{"formula": "GaZn2AgO4", "sg": "I222, #23", "xc": "r2SCAN meta-GGA", "lattice constant a [Å]": 4.848, "lattice constant b [Å]": 4.846, "lattice constant c [Å]": 8.621, "density [g/cm³]": 6.106, "mean distance to the nearest neighbour [Å]": 1.947, "mean distance from Ga to its 4 nearest neighbours [Å]": 1.855}
{"formula": "Fe5Ge3", "sg": "P63/mcm, #193", "xc": "DFT (PBEsol)", "lattice constant a [Å]": 6.845, "lattice constant c [Å]": 4.746}
{"formula": "Mo2RuSe4", "sg": "P-1", "xc": "r2SCAN meta-GGA", "lattice constant a [Å]": 6.706, "lattice constant b [Å]": 6.711, "lattice constant c [Å]": 6.815}
{"formula": "Hf5Ge3", "sg": "P63/mcm, #193", "case": "germanium-site molybdenum, 1 of 12 replaced", "xc": "r2SCAN meta-GGA", "lattice constant a [Å]": 7.964, "lattice constant c [Å]": 5.570, "mean distance from the doped site to its 11 nearest neighbours [Å]": 2.882, "change in volume per atom [%]": 0.821}
{"formula": "ZnPt2ScSr", "sg": "I-4m2, #119", "xc": "r2SCAN meta-GGA", "lattice constant a [Å]": 4.213, "lattice constant c [Å]": 11.94}
{"formula": "HfSc5N6", "sg": "C2/m, #12", "xc": "r2SCAN meta-GGA", "lattice constant a [Å]": 5.510, "lattice constant b [Å]": 9.545, "lattice constant c [Å]": 5.509}
{"formula": "Ti4NbN4", "sg": "I4/m", "xc": "r2SCAN meta-GGA", "lattice constant a [Å]": 6.708, "lattice constant c [Å]": 4.263}
{"formula": "Nb3Al2C", "sg": "P4132", "case": "Se substituting for C, 1 in 4", "xc": "r2SCAN meta-GGA", "lattice constant a [Å]": 7.221, "mean distance from the doped site to its 6 nearest neighbours [Å]": 2.484, "change in volume per atom [%]": 5.426}
{"formula": "ordered BaPt3Sn0.5Ge0.5", "sg": "C2/m, #12", "xc": "r2SCAN meta-GGA", "lattice constant a [Å]": 12.47, "lattice constant b [Å]": 5.668, "lattice constant c [Å]": 8.536}
{"formula": "VTa4N5", "sg": "P-6m2, #187", "xc": "r2SCAN meta-GGA", "lattice constant a [Å]": 2.907, "lattice constant c [Å]": 14.17}
{"formula": "InS", "sg": "Pnnm, #58", "xc": "r2SCAN meta-GGA", "lattice constant a [Å]": 4.694, "lattice constant b [Å]": 10.67, "lattice constant c [Å]": 3.964, "experimental value": "a = 4.451, b = 10.65, c = 3.946 Å (orthorhombic, single crystal, 275 K, single-crystal X-ray diffraction, on the paper's own axes)"}
{"formula": "FeSr2O3", "sg": "Immm, #71", "xc": "r2SCAN meta-GGA", "lattice constant a [Å]": 3.555, "lattice constant b [Å]": 3.924, "lattice constant c [Å]": 12.92, "density [g/cm³]": 5.143, "mean distance to the nearest neighbour [Å]": 2.166, "mean distance from Fe to its 4 nearest neighbours [Å]": 1.993}
{"formula": "Cs2AuCuSe2", "sg": "C2/m", "xc": "DFT (PBEsol)", "lattice constant a [Å]": 15.45, "lattice constant b [Å]": 5.392, "lattice constant c [Å]": 5.306}
{"formula": "TiMo2Si2C5", "sg": "P3m1", "xc": "r2SCAN meta-GGA", "lattice constant a [Å]": 3.162, "lattice constant c [Å]": 13.72}
{"formula": "ordered BaSe1.5S0.5", "sg": "P1, #1", "case": "selenium-site arsenic (site 2 of 3), 1 of 18 replaced", "xc": "r2SCAN meta-GGA", "lattice constant a [Å]": 4.911, "lattice constant b [Å]": 5.441, "lattice constant c [Å]": 8.579, "mean distance from the doped site to its 2 nearest neighbours [Å]": 2.351, "change in volume per atom [%]": 0.424}
{"formula": "AuVNb2", "sg": "P4/mmm, #123", "case": "niobium-site tantalum, with 25% tantalum", "xc": "r2SCAN meta-GGA", "lattice constant a [Å]": 3.241, "lattice constant c [Å]": 6.358, "mean distance from the doped site to its 14 nearest neighbours [Å]": 2.973, "change in volume per atom [%]": -0.136}
{"formula": "Al3GaIn2P6", "sg": "C2, #5", "xc": "r2SCAN meta-GGA", "lattice constant a [Å]": 5.604, "lattice constant b [Å]": 16.89, "lattice constant c [Å]": 5.604}
{"formula": "Pd3Se2", "sg": "R32, #155", "xc": "DFT (PBEsol)", "lattice constant a [Å]": 6.391, "lattice constant c [Å]": 7.774, "density [g/cm³]": 8.646, "mean distance to the nearest neighbour [Å]": 2.514, "shortest distance between two atoms [Å]": 2.514}
{"formula": "6H-RuBaO3", "sg": "P63/mmc, #194", "case": "barium-site lanthanum (site 1 of 2), 1 of 6 replaced", "xc": "r2SCAN meta-GGA", "lattice constant a [Å]": 5.699, "lattice constant c [Å]": 13.93, "mean distance from the doped site to its 12 nearest neighbours [Å]": 2.797, "change in volume per atom [%]": -0.926}
{"formula": "PbGa2Br6", "sg": "R3, #146", "xc": "r2SCAN+D3(BJ)", "lattice constant a [Å]": 6.873, "lattice constant c [Å]": 22.10}
{"formula": "Ta2WN3", "sg": "P-6m2", "xc": "r2SCAN meta-GGA", "lattice constant a [Å]": 2.917, "lattice constant c [Å]": 8.609, "density [g/cm³]": 15.39, "mean distance to the nearest neighbour [Å]": 2.207, "shortest distance between two atoms [Å]": 2.193}
{"formula": "ordered In0.4Al0.6N", "sg": "C2, #5", "case": "aluminum-site magnesium (site 1 of 2), 1 of 9 replaced", "xc": "r2SCAN meta-GGA", "lattice constant a [Å]": 10.34, "lattice constant b [Å]": 4.644, "lattice constant c [Å]": 7.308, "mean distance from the doped site to its 4 nearest neighbours [Å]": 2.068, "change in volume per atom [%]": 1.650}
{"formula": "TaHfS2Se2", "sg": "P2/m, #10", "xc": "r2SCAN+D3(BJ)", "lattice constant a [Å]": 6.098, "lattice constant b [Å]": 3.537, "lattice constant c [Å]": 6.144, "density [g/cm³]": 7.289, "mean distance to the nearest neighbour [Å]": 2.524, "β of the conventional cell [°]": 91.14}
{"formula": "Rh8W", "sg": "I4/mmm, #139", "xc": "r2SCAN meta-GGA", "lattice constant a [Å]": 8.101, "lattice constant c [Å]": 3.814, "density [g/cm³]": 13.36, "mean distance to the nearest neighbour [Å]": 2.659, "shortest distance between two atoms [Å]": 2.633}